Calculated properties

With HSE06, we obtain for Sn₃TeS₆ (space group #5) a computed minimum direct band gap of 0.79 eV.
Calculations on Cs2GeTe3 (space group C2/m) with HSE06 yield a computed minimum direct band gap of 1.65 eV, a computed Eg^SOC of 1.49 eV, a density of 4.13 g/cc and a signed distance to the hull of all other phases (positive above) of 0 meV/atom.
Calculations on GaAgTe₂ (space group #33) with HSE06 yield a computed minimum direct band gap of 1.29 eV, a density of 5.81 g/cc and a signed distance to the hull of all other phases (positive above) of -57 meV/atom. Experiment gives GaAgTe2 (I-42d) a band gap of 1.32 eV. Experiment gives GaAgTe2 (chalcopyrite, I-42d) a density of 6.05 g/cm³ (X-ray).
Calculations on Zn₄K₁₀Ge₄Se₃S₁₄ (space group #119) with HSE06 yield a computed minimum direct band gap of 2.89 eV, a density of 2.77 g/cc and a signed distance to the hull of all other phases (positive above) of 13 meV/atom.
With HSE06, we obtain for InCdGeAsSeCl₂ (space group #164) a computed minimum direct band gap of 1.80 eV.
Calculations on SF₇B (space group #197) with HSE06 yield a computed minimum direct band gap of 7.89 eV.
With HSE06, we obtain for PdNa₂C₄ (space group #12) a computed minimum direct band gap of 2.92 eV, a density of 3.04 g/cc and a signed distance to the hull of all other phases (positive above) of 392 meV/atom.
With HSE06, we obtain for KGaTe2 (space group I4/mcm) a computed minimum direct band gap of 1.64 eV.
Calculations on Fe₂MgF₆ (space group #58) with r²SCAN+U yield a computed minimum direct band gap of 3.35 eV.
With HSE06, we obtain for IrAlO₃ (space group #194) a computed minimum direct band gap of 4.01 eV, a computed Eg^SOC of 3.90 eV, a density of 9.00 g/cc and a signed distance to the hull of all other phases (positive above) of 52 meV/atom.
Calculations on WSnO₄ (space group #2) with HSE06 yield a computed minimum direct band gap of 3.44 eV and a computed Eg^SOC of 3.29 eV. In the lab, WSnO4 (β, P213) shows an optical gap of 2.91 eV (powder, microcubes). In the lab, WSnO4 (β, cubic, P213) shows a band gap of 2.6 eV.
Calculations on NbNaO₂ (space group #194) with HSE06 yield a computed minimum direct band gap of 2.42 eV.
With HSE06, we obtain for half-Heusler GaPtTa a computed minimum direct band gap of 1.65 eV.
Calculations on AlIn₂Sb₃ (space group #119) with HSE06 yield a computed minimum direct band gap of 0.94 eV.
Calculations on AlAsO₄ (space group #65) with HSE06 yield a computed minimum direct band gap of 3.74 eV, a computed Eg^SOC of 3.74 eV, a density of 5.16 g/cc and a signed distance to the hull of all other phases (positive above) of 58 meV/atom. In experiments on AlAsO4 (trigonal, P3121), the density is 3.25 g/cm³ (298 K).
With HSE06, we obtain for GaAlGe2Si4Te2 (space group R3m) a computed minimum direct band gap of 1.59 eV.
Calculations on Ti₃Sc₂O₉ (space group #63) with HSE06 yield a computed minimum direct band gap of 4.57 eV.
Calculations on NbAg₂SbO₆ (space group #146) with r2SCAN yield a computed minimum direct band gap of 1.59 eV.
With r²SCANh, we obtain for Ta₃Y₇O₁₈ (space group #2) a computed minimum direct band gap of 4.51 eV, a computed Eg^SOC of 4.31 eV, a density of 6.79 g/cc and a signed distance to the hull of all other phases (positive above) of 30 meV/atom.
With HSE06, we obtain for SnZnCu₂Te₂Se₂ (space group #5) a computed minimum direct band gap of 0.60 eV.
With HSE06, we obtain for AlTeI (space group #61) a computed minimum direct band gap of 3.74 eV, a density of 3.75 g/cc and a signed distance to the hull of all other phases (positive above) of -17 meV/atom.
With HSE06, we obtain for CdIn2PbP4 (space group I-4) a computed minimum direct band gap of 0.54 eV.
Calculations on α-PbSnF4 (space group P4/nmm) with HSE06 yield a computed minimum direct band gap of 4.38 eV. Measurements on PbSnF4 (fluorite, Fm-3m) find a band gap of 3.5 eV (quenched to room temperature).
With HSE06, we obtain for Zn2AuAlTe4 (space group I-42m) a computed minimum direct band gap of 1.67 eV.
With HSE06, we obtain for TaCu₂AgSe₄ (space group #111) a computed minimum direct band gap of 3.00 eV.
Calculations on SnCdP₂ chalcopyrite with HSE06 yield a computed minimum direct band gap of 1.14 eV. Experimentally, it has a band gap of 1.17 eV (chalcopyrite).
Calculations on BF₃ (space group #221) with HSE06 yield a computed minimum direct band gap of 9.13 eV.
Calculations on BeMgS₂ (space group #122) with HSE06 yield a computed minimum direct band gap of 4.16 eV, a density of 2.24 g/cc and a signed distance to the hull of all other phases (positive above) of 59 meV/atom.
Calculations on Sn₂SrP₂ (space group #166) with HSE06 yield a computed minimum direct band gap of 0.21 eV.
Calculations on Al₃SiBC₂ (space group #160) with HSEsol yield a computed minimum direct band gap of 2.00 eV, a density of 3.00 g/cc and a signed distance to the hull of all other phases (positive above) of 139 meV/atom.
Calculations on LiBeN (space group P4/nmm) with HSE06 yield a computed minimum direct band gap of 4.92 eV.
With HSE06, we obtain for GaAlTe5 (space group Cm) a computed minimum direct band gap of 1.49 eV and a computed Eg^SOC of 1.03 eV.